First-principles data

crystal, symmetry, system, method, theoretical minimum direct band gap [eV], experiment
Ga6PN5, P31m, (0001) plane strained biaxially by +0.5%, HSE06@PBE, 2.416, -
alpha-PbF2, -, (010) plane strained biaxially by -0.5%, HSE06@PBE, 5.781, "unstrained PbF2 (Fm-3m): band gap 5.84 eV (298 K, reflectance)"